First-principles data

Within DFT-r2SCAN, La5Pb3 [P6_3/mcm, no. 193] (remark: without LO-TO splitting) is found to have an ω_max(Γ) of 122 cm⁻¹.
RuCo3Ni [R3m, no. 160] was studied in PET-OMat-S (machine-learned potential) (remark: without LO-TO splitting), where its ω_max(Γ) equals 264 cm⁻¹.
Within SevenNet-0 (machine-learned potential), Cs4AlVP4 [I222, no. 23] (remark: without LO-TO splitting) is found to have an ω_max(Γ) of 428 cm⁻¹.
rutile-type manganese(II) fluoride (+2.4% equibiaxial strain in (001)) was studied in MACE-MPA-0 (machine-learned potential) (remark: not the ground state; without LO-TO splitting), where its ω_max(Γ) equals 348 cm⁻¹. Experiment gives unstrained MnF2 (rutile, P42/mnm) a highest zone-centre phonon of 476 cm⁻¹ (single crystal, 298 K, B2g, highest Raman-active mode; infrared modes not listed, Raman scattering).
MgO (magnesium oxide) [F-43m, no. 216] was studied in SCAN (remark: without LO-TO splitting), where its ω_max(Γ) equals 519 cm⁻¹. As measured, MgO (rocksalt, Fm-3m) has a highest zone-centre phonon of 396.5 cm⁻¹ (single crystal, 295 K, infrared reflectance).
Within DFT-PBEsol, Ga2AlN3 [Immm] (-3% uniaxial strain along [100]) (remark: without LO-TO splitting) is found to have an ω_max(Γ) of 635 cm⁻¹.
BaCdOSe [Cmcm] was studied in PET-OMat-S (machine-learned potential) (remark: without LO-TO splitting), where its ω_max(Γ) equals 521 cm⁻¹.
Fe7Ni [C2/m, no. 12] was studied in EAM (force field) (remark: without LO-TO splitting), where its ω_max(Γ) equals 374 cm⁻¹.